* Al₃As₂Sb in I4̄m2, under biaxial strain of -2% in the (001) plane: DFT-r2SCAN lowest optical phonon at the zone centre (negative if imaginary) 75.25 cm⁻¹, mean electronic relative permittivity 8.930, long-wavelength refractive index (mean over directions) 2.988
* Ag₂CuSn in Pm, -1.6% axial strain in the [010] direction: DFT-PBE volume 18 Å³ per atom
* CoPtNi₂Si₄ in P2₁/m, under biaxial strain of -1.6% in the (001) plane: GFN1-xTB (tight binding) (remark: doubtful: it relaxed to a cell whose proportions differ from the given one's by over 8%) volume 14 Å³ per atom
* HfGeSi₄N₈ in I4̄, under biaxial strain of -4.5% in the (001) plane: GFN1-xTB (tight binding) energy relative to the unstrained cell 29.47 meV/atom, mean in-plane stress, positive in tension -9.392 GPa
* Al₅InN₆ in P4/mmm: DFT-r2SCAN energy of formation -1.1 eV per atom
* Ti2SiGe in Pmmm, +2.4% biaxial strain in the (100) plane: DFT-PBEsol volume 15 Å³ per atom
* SrCd₂P₂ in P3̄m1: AM05 energy of formation -0.6 eV per atom
* half-Heusler TaFeSb in F-43m: PBE+U lowest optical phonon at the zone centre (negative if imaginary) 173.3 cm⁻¹, mean electronic relative permittivity 21.47, long-wavelength refractive index (mean over directions) 4.634, birefringence (extraordinary less ordinary index) 0.000
* TiVSi₄ in F222, under biaxial strain of -1.2% in the (100) plane: DFT-PBE density of states within about 0.2 eV of the Fermi level 0.316 states/eV per atom, energy relative to the unstrained cell 4.975 meV/atom, mean in-plane stress, positive in tension -4.986 GPa
* Ga₄PAs₂Sb in Amm2: SevenNet-l3i5+D3(BJ) (machine-learned potential) shear modulus (Hill average) 28.44 GPa, Young's modulus (Hill average) 74.46 GPa, Poisson's ratio (Hill average) 0.309, Vickers hardness (empirical estimate) 4.295 GPa, longitudinal speed of sound in a polycrystal 4.468 km/s, transverse speed of sound in a polycrystal 2.349 km/s
* Ba2ScTaO6 in Amm2: DFT-PBE computed smallest direct gap 1.764 eV [experiment: Ba2ScTaO6 (Fm-3m): band gap 4.66 eV (powder, diffuse reflectance)]
* CaSnPbCl₆ in P312: DFT-PBEsol lattice constant a 7.072 Å, lattice constant c 6.049 Å, density 3.667 g/cm³, mean distance to the nearest neighbour 2.765 Å, shortest distance from Ca to its first shell of neighbours 2.742 Å, longest distance from Ca to its first shell of neighbours 2.742 Å